Computed values

r2SCAN+SOC gives a (101) film of MoCo (about 8 Å thick ({111} on the underlying cubic axes), with Ni for the outermost Co) a work function of 4.90 eV.
DFT (PBEsol) gives the (010) surface of HfZr2Ni3Al3 (space group Amm2) (5.9 Å film) a work function of 3.73 eV.
DFT (PBEsol) predicts that the C40 VSi$_{2}$(0001) surface (film thickness 8.4 Å) has a work function of 4.20 eV. Experimentally, VSi2 (P6422) has a work function of 4.63 eV (photoemission in ultrahigh vacuum).
DFT (PBE) predicts that the WGeSi(110) surface (space group I4mm) (film thickness 4.6 Å) has a work function of 4.50 eV.